Simulation summary

We ran SCAN on In3AlN3Sb (space group R3m) (remark: doubtful: it includes the strain energy of another functional's geometry) and found that its formation enthalpy is -0.18 eV atom⁻¹. We ran MACE-MPA-0 (machine-learned potential) on Y6Si3Te2S (space group C2/m) and found that its formation enthalpy is -1.17 eV atom⁻¹. We ran DFT-HSE06 on In3Al2GaSb6 (space group P31m) and found that its formation enthalpy is -0.22 eV atom⁻¹. We ran DFT-r2SCAN on Ti2NiAu (space group P4mm) and found that its formation enthalpy is -0.38 eV atom⁻¹. When LuNbO4 (space group P4/nbm) is calculated with r2SCAN+D3(BJ), the formation enthalpy is -3.45 eV atom⁻¹. We ran DFT (LDA) on Ga2Al3P3Sb2 (space group R3m) (remark: doubtful: it includes the strain energy of another functional's geometry) and found that its formation enthalpy is -0.33 eV atom⁻¹. We ran PET-OMat-S (machine-learned potential) on CaPbSe2 (space group R-3m) and found that its formation enthalpy is -1.28 eV atom⁻¹. When SrBaAgBi (space group F-43m) is calculated with vdW-DF3-opt1, the formation enthalpy is -0.70 eV atom⁻¹. We ran RPA@r2SCAN on KNbO3 (space group Amm2) (remark: doubtful: it includes the strain energy of another functional's geometry) and found that its formation enthalpy is -2.69 eV atom⁻¹. Experiment gives KNbO3 (Amm2) a formation enthalpy of -1336 kJ/mol, or -2.769 eV/atom (orthorhombic perovskite, powder, 298 K, oxide melt solution calorimetry with thermochemical cycle). We ran PET-OMat-S (machine-learned potential) on CaMg3As2N6 (space group P1) and found that its formation enthalpy is -0.55 eV atom⁻¹. We ran r2SCAN+D3(BJ) on Zr3MoRu2Si3 (space group Amm2) and found that its formation enthalpy is -0.96 eV atom⁻¹. We ran DFT-PBEsol on CdAlBiSe (space group R3m) and found that its formation enthalpy is -0.26 eV atom⁻¹.